First-principles data

According to GGA-PBE, Fe2CoNi(100) in I-4m2, no. 119 (slab thickness = 5.3 Å) has a calculated energy gap of 0.00 eV.
At the AM05 level, the (110) surface of SiO2 in I-4 (6.3 Å film) shows a CBM depth below vacuum of 4.62 eV. In experiments on SiO2 (amorphous), the electron affinity is 0.9 eV (298 K).
According to GGA-PBE, InGa2PSb2(11-20) in P3m1, no. 156 (slab thickness = 6.5 Å) has a calculated min. direct gap of 0.559 eV.
At the WC level, Zr2HO3 in Pn-3m (remark: doubtful: it includes the strain energy of another functional's geometry) shows an E_f of -2.59 eV/atom.
At the PW91 level, zinc-blende SiGe shows an atomic volume of 22.0 Å^3/atom.
According to GGA-PBE, PdNiGe(010) in Amm2, no. 38 (slab thickness = 11.1 Å) has an average DOS within approximately ±0.2 eV of the Fermi level of 0.400 states/eV per atom.
At the HSE level, the (001) surface of wolframite-type ScNbO4 in P2/c (7.6 Å film) shows a calculated energy gap of 4.27 eV. When bulk ScNbO4 (monoclinic wolframite-type, P2/c) is measured, the band gap is 4.8 eV (powder, UV-vis diffuse reflectance).
According to GGA-PBE, RhCo(10-10) in R-3m, no. 166 (slab thickness = 6.1 Å) has a ⟨d_NN⟩ of 2.505 Å, a slab thickness between the outermost nuclei of 5.197 Å and a min. internuclear distance of 2.412 Å.
At the rev-vdW-DF2 level, sudovikovite (platinum diselenide) shows an a of 3.781 Å and a c-axis length of 4.997 Å. Measurements on PtSe2 (P-3m1) find a = 3.732, c = 5.072 Å (CdI2 type).
At the LDA level, Ag(Ti) in HfTiC2 in R-3m, no. 166 (1 out of 7) shows a substitution energy E_sub of 7.05 eV.
According to r²SCAN, PdNi(11-20) in P-6m2, no. 187 (slab thickness = 8.0 Å) (remark: doubtful: it includes the strain energy of another functional's geometry) has a surface energy of 1.61 J/m².
At the LDA level, IrCu(11-20) in P-6m2, no. 187 (slab thickness = 4.0 Å) (remark: doubtful: it includes the strain energy of another functional's geometry) shows a surface energy of 2.94 J/m².